Simulation summary

## Hg2Mg3S4Se in R3m
WC results
mean electron effective mass: 0.10 electron masses

## ordered Mg0.25Cd0.5Zn0.25S in No. 8, on the lattice of MgCd2ZnSe4
TPSS results
mean electron effective mass: 0.17 electron masses

## ordered Sn1.5Ge0.5SiN4 in No. 6
optB88-vdW results
mean electron effective mass: 0.23 electron masses

## ordered GeS0.25Se0.75 in No. 8
LDA results
mean electron effective mass: 0.25 electron masses

## ordered KCl0.75Br0.25 in No. 47, +2.4% biaxial strain in the (010) plane, other dimensions held
LDA results
mean electron effective mass: 0.36 electron masses

## Zr3Si5C8 in No. 156
GGA-PBE results
mean electron effective mass: 0.88 electron masses

## ordered Mg0.5Cd0.5Ge0.5Si0.5O3 in No. 146, -1.5% biaxial strain in the (0001) plane
r²SCAN results
mean electron effective mass: 0.34 electron masses

## ZnSnO3 (zinc metastannate) in No. 12, -2% uniaxial strain along [010]
GGA-PBE results
mean electron effective mass: 0.17 electron masses

## ScAlO3 (scandium aluminate) in No. 12, +4.5% biaxial strain in the (001) plane
LDA results
mean electron effective mass: 0.51 electron masses

## Bi2InSbTe6, sheet
r²SCAN results
mean electron effective mass: 0.27 electron masses

## CrF2 in P21/c, +2.25% uniaxial strain along [100], other dimensions held
GGA-PBE results
mean electron effective mass: 2.61 electron masses

## ordered In0.5Ga0.5As in No. 31, on the lattice of InGaP2
LAK results
mean electron effective mass: 0.09 electron masses

## Al5P4As in I-4
GGA-PBEsol results
remark: doubtful
mean electron effective mass: 0.32 electron masses

## open-framework silicon (Si24), -3.6% uniaxial strain along [010]
GGA-PBEsol results
remark: doubtful: the gap is so narrow that the bands may be inverted
mean electron effective mass: 0.33 electron masses
lab value: unstrained Si (Fd-3m): electron mass 0.26 mₑ (a conductivity mass)

## Lu2HgS4 in Fd-3m
GGA-PBE results
mean electron effective mass: 0.09 electron masses

## Ge2Y2Te5 in No. 164, -1.5% uniaxial strain along [1-100]
GLLB-SC results
mean electron effective mass: 0.45 electron masses